DFT results

With LAK, we obtain for B1 BaO a B_0 of 74 GPa. In experiments on it, the bulk modulus is 73.97 GPa (rock salt, 296 K, adiabatic, Hill average of single-crystal constants, ultrasonic pulse). Calculations on rock salt AgCl with BEEF-vdW yield a B_0 of 35 GPa. In experiments on AgCl (Fm-3m), the bulk modulus is 44.2 GPa (single crystal, 298 K, from single-crystal elastic constants). With r2SCANh, we obtain for ZrSiO4 (I41/amd) a B_0 of 233 GPa. Experiment gives it a bulk modulus of 223.9 GPa (zircon, 298 K, adiabatic). Calculations on CInZr2 MAX phase (P63/mmc, hexagonal) with BEEF-vdW yield a B_0 of 117 GPa. When it is measured, the bulk modulus is 127 GPa (211 MAX phase, hexagonal, powder, high-pressure XRD in DAC).